Computed values

aluminium iodide, 2D sheet, +2% equibiaxial in-plane strain
functional: DFT (PBEsol)
electron affinity χ: 3.83 eV

tetragonal Li2HfWO6 (P4/m)
functional: PET-MAD-S 1.6 (machine-learned potential)
remark: without LO-TO splitting
highest optical phonon frequency at Γ: 907 cm-1

CdCl2-type nickel(II) chloride (R-3m), biaxially strained by +1% in the (0001) plane
functional: DFT-LDA
highest spin moment of any atom: 1.410 Bohr magnetons
E_strain: 1.519 meV per atom
⟨σ∥⟩ (tension positive): 1.352 GPa
experimental value: unstrained NiCl2 (R-3m): ordered moment = 2.11 μB (for Ni)

VCrCl6, 2D sheet, uniaxially strained in-plane by -1%, normal to a shortest lattice vector
functional: DFT (PBEsol)
net magnetic moment μ: 0.62 Bohr magnetons per atom

Ru5Mo3 (R32)
functional: PET-OMat-S (machine-learned potential)
softest optical mode frequency at q = 0 (negative if unstable): 89.91 cm-1

monoclinic titanium orthosilicate (P2)
functional: DFT (PBEsol)
cell parameter a: 5.822 Å
lattice parameter b: 5.332 Å
c-axis length: 9.239 Å
mass per unit volume: 2.431 g cm⁻³
average distance from each atom to its closest neighbor: 1.676 Å
lattice angle β of the conventional cell: 90.07 degrees

theta-dinickel silicide, 6 GPa
functional: CHGNet 0.3.0 (machine-learned potential)
volume per atom: 10.6 Å³/atom
experimental value: Ni2Si (P63/mmc) at ambient pressure: volume = 10.22 Å³/atom (diffraction)

monoclinic Au2CuInSn4 (P2/m)
functional: r2SCAN meta-GGA
shortest In–X distance (X in the first shell): 2.753 Å
longest In–X distance (X = first-shell neighbor): 3.201 Å

tetragonal AgCu (P4/mmm)
functional: DFT (PBEsol)
second-order elastic constant C13: 129.2 GPa
second-order elastic constant C33: 156.0 GPa
second-order elastic constant C44: 77.32 GPa
VRH Poisson's ratio: 0.355
longitudinal wave speed cL in a polycrystal: 4.487 km/s
transverse sound velocity vt of the polycrystalline aggregate: 2.129 km/s

orthorhombic Hf2TaNbC4 (Imma), ordered, space group Imma, 62% unlike pairs
functional: DFT (PBE)
density of electronic states g(E) within roughly 0.4 eV on either side of the Fermi level: 0.279 states/eV per atom

orthorhombic MgTiGeO5 (Amm2), biaxially strained by +2.4% in the (010) plane
functional: DFT (PBEsol)
remark: doubtful
hole effective mass (harmonic mean over directions): 2.343 mₑ

orthorhombic Tm2LaCo4Si4 (Immm)
functional: DFT (PBE)
formation energy: -0.69 eV per atom

Ge2SeTe, 2D sheet, +1% equibiaxial in-plane strain
functional: DFT-LDA
ionization potential: 4.65 eV

trigonal Pb2SnI6 (P-3m1), biaxially strained by +3% in the (0001) plane
functional: rVV10
cell parameter a: 4.723 Å
c-axis length: 20.17 Å
mass per unit volume: 5.517 g cm⁻³
average distance from each atom to its closest neighbor: 3.285 Å
shortest Sn–X distance (X in the first shell): 3.264 Å
longest Sn–X distance (X = first-shell neighbor): 3.264 Å

W2MoS4Se2, sheet, -1.5% biaxial strain in its plane
functional: r2SCAN meta-GGA
remark: doubtful
electron affinity χ: 4.04 eV

rhombohedral arsenic(III) iodide (R-3), uniaxial strain ∥ [1-100]: +1.6%
functional: CHGNet 0.3.0+D3(BJ) (machine-learned potential)
volume per atom: 36.9 Å³/atom
experimental value: unstrained AsI3 (R-3): volume = 40.19 Å³/atom (diffraction)

trigonal InGa3Se2S2 (P3m1), uniaxial strain ∥ [11-20]: -1%
functional: HSE06@PBE
calculated band gap Eg: 1.65 eV

cubic MgNi2In (Fm-3m), in the MgAg2In lattice
functional: DFT (PBE)
softest optical mode frequency at q = 0 (negative if unstable): -49.50 cm-1

rhombohedral CsLiTaNbO6 (R3m)
functional: SevenNet-l3i5+D3(BJ) (machine-learned potential)
volume per atom: 13.7 Å³/atom

tetragonal ZnSnO2 (P4mm)
functional: r2SCAN+D3(BJ)
conduction-band effective mass: 0.53 mₑ

tetragonal LaRhGe3 (I4mm)
functional: DFT (PBE)
density of electronic states g(E) within roughly 0.2 eV on either side of the Fermi level: 0.312 states/eV per atom

ferroelectric LiNbO3 (R3c), -1% uniaxial strain along [11-20]
functional: DFT (PBEsol)
cell parameter a: 5.129 Å
c-axis length: 13.85 Å
mass per unit volume: 4.698 g cm⁻³
average distance from each atom to its closest neighbor: 1.911 Å
shortest Nb–X distance (X in the first shell): 1.876 Å
longest Nb–X distance (X = first-shell neighbor): 2.129 Å
experimental value: unstrained LiNbO3 (R3c): a = 5.148, c = 13.863 Å (hexagonal axes), density = 4644 kg/m³ (single crystal, 277 K)

GaP (R-3m)
functional: DFT (PBE)
volume per atom: 21.0 Å³/atom
experimental value: GaP (F-43m): volume = 20.24 Å³/atom (diffraction)

Co2PtNi (Pmmm)
functional: DFT-LDA
net magnetic moment μ: 1.07 Bohr magnetons per atom

hexagonal Al2PBr (P-6m2)
functional: rev-vdW-DF2
volume per atom: 25.9 Å³/atom

tetragonal vanadium(V) oxide (I4/mmm)
functional: r2SCAN meta-GGA
mass per unit volume: 2.845 g cm⁻³
average distance from each atom to its closest neighbor: 1.775 Å
cell parameter a: 4.933 Å
c-axis length: 8.726 Å
mean distance between the vanadium site and the 5 closest atoms: 1.787 Å
experimental value: V2O5 (orthorhombic, Pmmn): density = 3.35 g/cm³ (theoretical density)

hexagonal BaSrAu10 (P6/mmm)
functional: PET-MAD-S 1.6 (machine-learned potential)
volume per atom: 21.9 Å³/atom

triclinic Ti2SiGeN4O2 (P1), (001)-plane biaxial strain: +1%, cell clamped out of plane
functional: DFT (PBEsol)
remark: doubtful
conduction-band effective mass: 2.85 mₑ

tetragonal KCoMnAs2 (I-4m2)
functional: PET-OMat-S (machine-learned potential)
volume per atom: 20.7 Å³/atom

TaMoCo6 (P-6m2), at 2.5 GPa
functional: DFT (PBEsol)
volume per atom: 11.2 Å³/atom

tetragonal AsNbO4 (P-4m2)
functional: DFT (PBEsol)
volume per atom: 10.8 Å³/atom

orthorhombic TlGaSeTe (Fmmm)
functional: DFT (PBE)
volume per atom: 30.3 Å³/atom